DFT results

Co3CuAl2 (P3m1, no. 156), at 4.5 GPa
functional: r2SCAN meta-GGA
density of states within about 0.2 eV of the Fermi energy: 0.487 states/eV per atom
DOS spin polarization near E_F: -30.51 %
largest on-site spin moment: 1.713 Bohr magnetons

beta-CuCNS (R3m, no. 160), +0.8% uniaxial strain along [11-20]
functional: MACE-MPA-0 (machine-learned potential)
V/N: 18.0 Å³/atom
expt.: unstrained CuCNS (Pbca): volume 16.53 Å³/atom (diffraction)

ZrTiGe (P-62m, no. 189), at 5 GPa
functional: vdW-DF2
density of states within about 0.2 eV of the Fermi energy: 0.712 states/eV per atom

Cs2PdF3Br (Amm2, no. 38), -2.25% biaxial strain in the (001) plane, other dimensions held
functional: HSE12s
computed minimum direct energy gap: 3.720 eV

Na2La2BiCl5 (I4/mmm)
functional: GW (G0W0 from HSE06)
computed band gap: 0.77 eV

PtTl2F6 (P-3m1, no. 164), -3% uniaxial strain along [1-100]
functional: HSE06 hybrid DFT
strong-absorption onset (α = 10 μm⁻¹): 4.009 eV
optical reflectance for 589 nm light: 9.823 %
RI at 589 nm: 1.913
k (589 nm): 0.000
RI at 193 nm: 2.292
k (193 nm): 0.066

BaCu2Sb2 (P4/nmm, no. 129)
functional: DFT (PBEsol)
V/N: 22.7 Å³/atom

C2H6Zn (P21/c, no. 14), at 1 GPa
functional: r2SCAN+rVV10
computed band gap: 4.65 eV

Na4K2I5Cl (C2/m), +3.6% shear strain between [010] and [001]
functional: DSH
remark: doubtful: the differences between the cells may be largely numerical noise or rounding
computed minimum direct energy gap: 5.892 eV

PbBiPO6 (P312, no. 149)
functional: revTPSS
electron effective mass: 0.33 m0

Na5CoSeO2 (P4/mmm, no. 123)
functional: DFT (PBEsol)
elastic tensor component C44: 14.06 GPa
largest on-site spin moment: 1.733 Bohr magnetons
polycrystalline Poisson's ratio ν (Hill average): 0.276
polycrystalline longitudinal elastic wave velocity v_l: 4.784 km/s
S-wave velocity of the polycrystalline material: 2.662 km/s
Debye temperature derived from elastic moduli: 329.9 K

C6H22N2O6P2 (P21/c, no. 14)
functional: HSE06+D3(BJ)
remark: doubtful: it includes the strain energy of another functional's geometry
formation energy from the elements: -0.69 eV atom⁻¹

Rb2NaFeBr6 (Fm-3m, no. 225), on the lattice of Cs2NaFeBr6
functional: DFT (PBEsol)
bulk modulus B_0: 17 GPa

Hf2GaAl3 (R-3m, no. 166)
functional: HSE06 hybrid DFT
computed band gap: 0.00 eV

PbSiN2 (I-42d, no. 122)
functional: HSE06 hybrid DFT
theoretical density: 8.121 g cm⁻³
average nearest-neighbor distance: 1.971 Å
lattice parameter a: 5.388 Å
c: 7.417 Å
average Pb-site bond length (4 nearest neighbors): 2.655 Å

Zr3NbCN3 (P4/mmm)
functional: DFT (PBEsol)
elastic tensor component C33: 645.1 GPa
elastic tensor component C44: 145.0 GPa
polycrystalline Poisson's ratio ν (Hill average): 0.237
polycrystalline longitudinal elastic wave velocity v_l: 8.284 km/s
S-wave velocity of the polycrystalline material: 4.866 km/s
Debye temperature derived from elastic moduli: 708.5 K

V2Mn4GeSi (P4/mmm, no. 123)
functional: PET-OMat-S (machine-learned potential)
formation energy from the elements: -0.31 eV atom⁻¹

InSbS2 (R3m, no. 160)
functional: SCAN
remark: doubtful: it includes the strain energy of another functional's geometry
formation energy from the elements: -0.29 eV atom⁻¹

Hf2FeCo3 (P63/mmc, no. 194)
functional: DFT (PBEsol)
formation energy from the elements: -0.40 eV atom⁻¹

BaVCl6 (R-3, no. 148), spins up-up-down
functional: DFT (PBEsol)
total magnetic moment per atom: 0.04 Bohr magnetons per atom

indium tungstate (Pbcn, no. 60), +3% biaxial strain in the (001) plane
functional: DFT (PBEsol)
E_strain: 6.522 meV/atom
average in-plane stress (σ_xx + σ_yy)/2 (tensile > 0): 1.963 GPa

MnB (Cmcm)
functional: PET-OMat-S (machine-learned potential)
V/N: 8.3 Å³/atom
expt.: MnB (Pnma): volume 8.59 Å³/atom (300 K, diffraction)

C16H14IN3S2 (P1, no. 1)
functional: PBEsol+D3
electron effective mass: 4.18 m0

Ta4SnC2Se (P-6m2, no. 187), -1.5% uniaxial strain along [1-100]
functional: r2SCAN meta-GGA
density of states within about 0.2 eV of the Fermi energy: 0.376 states/eV per atom
uniaxial stress (+ tensile, − compressive): -2.310 GPa